At the GGA-PBEsol level, aluminum (Al) (+1% uniaxial strain along [110], other dimensions held) shows an electron-phonon coupling constant λ of 0.422 and an electrons' mean free path at 300 K of 22.16 nm. When unstrained Al (Fm-3m) is measured, the electron–phonon coupling constant is 0.4 (approximate).
According to r²SCAN, platinum (Pt) has an electron-phonon coupling constant λ of 0.697 and an electrons' mean free path at 300 K of 5.066 nm. Measurements on it find an electron–phonon coupling constant of 0.6 (empirical, from tunnelling, Tc and specific heat).
According to GGA-PBEsol, orthorhombic osmium diboride (Pmmn) (+2.4% biaxial strain in the (010) plane) has an electron-phonon coupling constant λ of 0.496 and an electrons' mean free path at 300 K of 6.168 nm. As measured, unstrained OsB2 (Pmmn) has an electron–phonon coupling constant of 0.5 (by McMillan's formula, inverted McMillan formula).
According to GGA-PBEsol, orthorhombic TiW3 (Cmmm) has an electron-phonon coupling constant λ of 0.404 and an electrons' mean free path at 300 K of 10.27 nm.
According to r²SCAN, B1 scandium arsenide has an electron-phonon coupling constant λ of 0.099 and an electrons' mean free path at 300 K of 31.25 nm.
At the GGA-PBEsol level, L12 ZrAl3 (Pm-3m) shows an electron-phonon coupling constant λ of 0.374 and an electrons' mean free path at 300 K of 10.67 nm.
According to GGA-PBEsol, cubic LuAg (Pm-3m) has an electron-phonon coupling constant λ of 0.282 and an electrons' mean free path at 300 K of 9.015 nm.
According to r²SCAN, B2 MgAu (Pm-3m) has an electron-phonon coupling constant λ of 0.394 and an electrons' mean free path at 300 K of 15.95 nm.
According to r²SCAN, B2 IrAl (at 2 GPa) has an electron-phonon coupling constant λ of 0.096 and an electrons' mean free path at 300 K of 126.3 nm.
According to r²SCAN, B2 MgSc has an electron-phonon coupling constant λ of 0.314 and an electrons' mean free path at 300 K of 5.414 nm.
According to GGA-PBEsol, rock salt yttrium antimonide (Fm-3m) has an electron-phonon coupling constant λ of 0.110 and an electrons' mean free path at 300 K of 28.97 nm.
According to r²SCAN, cubic PtCu3 (Pm-3m) (remark: doubtful) has an electron-phonon coupling constant λ of 0.126 and an electrons' mean free path at 300 K of 30.55 nm.